Calculations on CsKBr₂ (space group P3̄m1) with LDA (VWN) yield a conduction-band effective mass of 0.36 m0.
Calculations on In₃N₂As (space group Imm2) ((001) in-plane biaxial strain of -1%) with GGA-PBEsol yield a mean density of states in a window of roughly ±0.2 eV centred on E_F of 0.110 states/eV per atom, a strain energy per atom of 1.322 meV per atom and an average in-plane stress (σ_xx + σ_yy)/2 (tensile > 0) of -1.053 GPa.
With r2SCAN meta-GGA, we obtain for Ga₅P₂As₂Sb (space group Imm2) (remark: without LO-TO splitting) a highest optical phonon frequency at Γ of 353 cm-1.
In the lab, Mg2Ge (Fm-3m) shows a shear modulus of 46.8 GPa (Voigt average from measured stiffnesses), a C11 of 117.9 GPa, a C12 of 23 GPa and a C44 of 47 GPa (single crystal, 298 K, adiabatic). Calculations on antifluorite Mg2Ge (space group Fm-3m) with PBE+D3 yield an arithmetic mean of the Voigt and Reuss shear moduli of 44.64 GPa, an E_VRH of 104.4 GPa, an elastic modulus C11 of 111.4 GPa, an elastic modulus C12 of 23.20 GPa, an elastic modulus C44 of 45.01 GPa and a polycrystalline Poisson's ratio ν (Hill average) of 0.169.
With PBE+D3(BJ), we obtain for HfZrSe₄ (space group P3̄m1) (ε_biax = +2% in the (0001) plane, all other strains zero) (remark: without LO-TO splitting) a highest optical phonon frequency at Γ of 246 cm-1.
With GGA-PBE, we obtain for TiTaCo₆ (space group P4/mmm) a length of lattice vector a of 3.632 Å, a c-axis length of 7.250 Å, a density ρ of 10.11 g/cm^3, an average distance from each atom to its closest neighbor of 2.550 Å, a smallest first-neighbour distance of titanium of 2.544 Å and a longest Ti–neighbour distance in the first coordination sphere of 2.568 Å.
With GGA-PBE, we obtain for aluminum niobate (space group Imm2) (remark: doubtful) a conduction-band effective mass of 1.59 m0.
As measured, TiPt3 (Pm-3m) has a volume of 14.80 Å³/atom (diffraction). Calculations on Cu3Au-type TiPt₃ with r2SCAN meta-GGA yield a mean atomic volume of 15.1 A^3/atom.
Calculations on PtIr (space group P3̄m1) with SCAN yield a computed band gap of 0.00 eV.
With PBE+U, we obtain for NaAgCrO₃ (space group Fddd) a largest local magnetic moment (spin contribution) of 2.970 μB.
Calculations on TiMoNi₄ (space group F4̄3m) with PET-OMat-S (machine-learned potential) yield a v_L (polycrystal) of 6.141 km s⁻¹, a polycrystalline transverse sound velocity of 3.292 km s⁻¹ and a Θ_D (elastic) of 473.2 K.
With PET-OMat-S (machine-learned potential), we obtain for Rh₅Ni₃ (space group Cmm2) a formation energy from the elements of 0.04 eV atom⁻¹.
With GFN1-xTB (tight binding), we obtain for Mo₃ReS₈ (space group Pmm2) ((010) in-plane biaxial strain of -4.5%) (remark: doubtful: it relaxed to a cell whose proportions differ from the given one's by over 8%) a mean density of states in a window of roughly ±0.4 eV centred on E_F of 0.246 states/eV per atom, a strain energy per atom of 42.59 meV per atom and an average in-plane stress (σ_xx + σ_yy)/2 (tensile > 0) of -8.824 GPa.
Calculations on Au₄C₂N₃F₃ (space group P6̄2m) with DFT-LDA yield a mean atomic volume of 14.6 A^3/atom.
With GGA-PBE, we obtain for Al₃Ga₃WO₁₂ (space group R3) a computed band gap of 3.09 eV.
With r2SCAN meta-GGA, we obtain for InAl₃P₂Sb₂ (space group R3m) a conduction-band effective mass of 0.14 m0.
With revPBE+D3(BJ), we obtain for Mg₅ZnO₆ (space group C2/m) ((010) in-plane biaxial strain of -1.5%) a computed band gap of 3.66 eV.
With rev-vdW-DF2, we obtain for ZnSnS2 (space group P4mm) a mean atomic volume of 22.5 A^3/atom.
With PBE+D3(BJ), we obtain for Zn₃HgSe₄ (space group Pm) ((010) in-plane biaxial strain of -0.5%) a computed band gap of 0.54 eV.
With GGA-PBE, we obtain for Co₃Ni₂Si₁₀ (space group C2/m) a mean density of states in a window of roughly ±0.4 eV centred on E_F of 0.222 states/eV per atom.
In the lab, GeO2 (P42/mnm) shows a volume of 9.26 Å³/atom (diffraction). With r2SCAN+SOC, we obtain for alpha-cristobalite GeO2 (space group P41212) a mean atomic volume of 14.7 A^3/atom.
Calculations on InAlSb₂ (space group R3m) (uniaxial strain ε = -3% along [0001]) with GW (G0W0@PBE) yield a computed band gap of 0.79 eV.
Calculations on HfSnGe4Si2O16 (space group C2/m) (+1.5% shear strain between [001] and [010]) with GGA-PBEsol yield an average distance from each atom to its closest neighbor of 1.865 Å, a smallest first-neighbour distance of silicon of 1.782 Å and a longest Si–neighbour distance in the first coordination sphere of 1.853 Å.
Calculations on a 2D form of SnGeO₂ with HSE06 hybrid DFT yield an E_vac − E_VBM of 6.00 eV.
With r2SCAN meta-GGA, we obtain for a 2D form of titanium diselenide a WF of 5.42 eV.
With MACE-MPA-0 (machine-learned potential), we obtain for RuCoAl₂ (space group P4mm) an elastic modulus C44 of 120.2 GPa, a polycrystalline Poisson's ratio ν (Hill average) of 0.244, a v_L (polycrystal) of 6.965 km s⁻¹, a polycrystalline transverse sound velocity of 4.054 km s⁻¹ and a Θ_D (elastic) of 574.5 K.
Calculations on cadmium diphosphide (space group I4₁22) with GGA-PBEsol yield a formation energy from the elements of -0.11 eV atom⁻¹.
With HSEsol, we obtain for Sc2InN3 (space group P4/mmm) (remark: doubtful: the step to a band edge, which was taken from another method's bands, may not hold here) a computed band gap of 1.19 eV.
Calculations on InGa2AlO6 (space group R3) (+3% uniaxial strain along [1-100], other dimensions held) with GGA-PBEsol yield a computed band gap of 2.30 eV.
Calculations on Ta₄AlC₃ MAX phase with MACE-MPA-0 (machine-learned potential) yield a formation energy from the elements of -0.63 eV atom⁻¹.
With r2SCAN meta-GGA, we obtain for Ta₆RhPt (space group P4/mmm) (in the W₆RhPt lattice) a mean density of states in a window of roughly ±0.2 eV centred on E_F of 0.923 states/eV per atom.
With PET-MAD-S 1.6 (machine-learned potential), we obtain for HfWTaC3 (space group P-3m1) (at 15 GPa) a mean atomic volume of 10.7 A^3/atom.